YSc<sub>2</sub>Al<sub>2</sub>N<sub>5</sub> (R3m) by MACE-MPA-0 (machine-learned potential) => V/N 10.9 A^3/atom
Hf<sub>5</sub>ZrN<sub>6</sub> (P-6m2) by PBEsol => N(E) within ~0.4 eV of E<sub>F</sub> 0.245 states/eV per atom
La2O2Se (P-3m1) by vdW-DF-cx => V/N 20.5 A^3/atom; vs measured: volume = 20.44 Å³/atom (diffraction)
GeSi<sub>11</sub> (P-4m2), +1.2% (001) biaxial strain by GFN1-xTB (tight binding) => computed smallest valence-to-conduction band gap at the same k-point 0.411 eV